GGA-PBEsol run on MgFeIr2 (space group Fm-3m) finished: volume per atom = 13.7 A^3/atom
GGA-PBEsol run on ScCr3W2 (space group Cm) finished: volume per atom = 14.0 A^3/atom
r²SCAN run on Ga3Al2N2P3 (space group I-4m2, #119) finished: volume per atom = 16.1 A^3/atom
GGA-PBEsol run on InGa4AlAs3N3 (space group P1, #1) finished: volume per atom = 16.7 A^3/atom
PET-OMat-S (machine-learned potential) run on HfTi2MoN4 (space group P2/m, #10) finished: volume per atom = 10.3 A^3/atom
BEEF-vdW run on Hf2TiN2 (space group C2/m, #12) finished: volume per atom = 13.2 A^3/atom
GGA-PBEsol run on ordered CdS0.2Te0.8 (space group Cm, #8) finished: volume per atom = 32.0 A^3/atom
GGA-PBEsol run on Pb7S2Se2Te3 (space group P-1, #2) (remark: doubtful: it relaxed to a cell whose proportions differ from the given one's by over 8%) finished: volume per atom = 29.7 A^3/atom
BLYP run on Sn3CdS4 (space group Pm-3m) finished: volume per atom = 26.1 A^3/atom
GGA-PBEsol run on HfAg8 (space group I4/mmm, #139) finished: volume per atom = 17.1 A^3/atom
GGA-PBEsol run on Pd5AuAl6 (space group P2/m, #10) finished: volume per atom = 14.4 A^3/atom
SevenNet-0 (machine-learned potential) run on TaPt4 (space group I4/m, #87) finished: volume per atom = 16.0 A^3/atom
PET-OMAD-S (machine-learned potential) run on Au2GaTe3 (space group Cc, #9) finished: volume per atom = 29.6 A^3/atom
r²SCAN run on La2Sb (space group Pnma) finished: volume per atom = 32.4 A^3/atom; vs measured: La2Sb (I4/mmm): volume = 32.32 Å³/atom (diffraction)
r²SCAN run on Ta3Mo (space group C2/m) finished: volume per atom = 17.4 A^3/atom
SevenNet-0 (machine-learned potential) run on La5IrGa2 (space group Pbam, #55) finished: volume per atom = 29.9 A^3/atom
PET-MAD-S 1.6 (machine-learned potential) run on Cd5ZnSe6 (space group P31m, #157) finished: volume per atom = 27.7 A^3/atom
GGA-PBEsol run on gadolinium orthoniobate (space group P2/c, #13) finished: volume per atom = 12.4 A^3/atom
r²SCAN run on ordered Ba0.5Sr1.5ZrS2Te2 (space group Amm2, #38) finished: volume per atom = 30.5 A^3/atom
GGA-PBEsol run on LiAg3Ru2O6 (space group C2/m, #12) finished: volume per atom = 12.0 A^3/atom; vs measured: volume = 12.36 Å³/atom (298 K, diffraction)
r²SCAN run on ordered Ta1.75Nb0.25Au (space group I4mm, #107) finished: volume per atom = 17.7 A^3/atom
PET-OMat-S (machine-learned potential) run on Mg4AgGa5 (space group P4/mmm) finished: volume per atom = 18.8 A^3/atom
GGA-PBEsol run on Zn3Al3AsP2S3 (space group Cm, #8) finished: volume per atom = 20.2 A^3/atom
GGA-PBEsol run on FrSnTe3 (space group P-1, #2) (remark: doubtful: it relaxed to a cell whose proportions differ from the given one's by over 8%) finished: volume per atom = 41.8 A^3/atom